Simulation summary

Compound, Symmetry, expt., Theory, Result
orthorhombic Mg5Ag6Ge, Immm, -, r²SCAN, nearest-neighbour Ag–Ge distance 2.84 Å; nearest-neighbour Mg–Ag distance 2.84 Å
CsKTcO4, P21/m, -, r²SCAN, unsigned quadrupole coupling constant (QCC) of K 1.33 MHz; highest K NQR frequency 0.686 MHz; main component Vzz of the EFG tensor at Tc 12.0 ×10²¹ V/m²; EFG asymmetry (Tc) 0.19; unsigned quadrupole coupling constant (QCC) of Tc 37.6 MHz; highest Tc NQR frequency 6.24 MHz
monoclinic LaCuSe2, P21/c, volume = 23.06 Å³/atom (diffraction), r²SCAN+rVV10, volume per atom 23.5 Å^3/atom
hexagonal La2B3Br, P-6m2, -, r²SCAN, unscreened Drude plasma energy 1.71 eV; lowest principal unscreened plasma frequency 1.44 eV; lowest-energy plasmon 11.18 eV; absorptance averaged over the solar spectrum in the opaque limit 58 %; fraction of daylight transmitted by a 10-nm-thick film 39 %; energy width ΔE of the hyperbolic window 0.00 eV
Y3Ag5Zn6, Immm, -, r²SCAN, nearest-neighbour Ag–Zn distance 2.59 Å; nearest-neighbour Y–Zn distance 3.10 Å
orthorhombic ordered Rb0.25K0.5Li0.25Pb, Cmcm, -, r²SCAN, average QTAIM charge of Rb 0.74 e; average QTAIM charge of K 0.74 e; average QTAIM charge of Li 0.86 e; average QTAIM charge of Pb -0.77 e
Y2Ir2Cu, C2/c, -, r²SCAN, average QTAIM charge of Y 1.68 e; average QTAIM charge of Ir -1.54 e; average QTAIM charge of Cu -0.28 e
CaScAu2Ga2, P-3m1, -, r²SCAN, ρλ figure of merit along the worst transport axis 16.8 ×10⁻¹⁶ Ω m²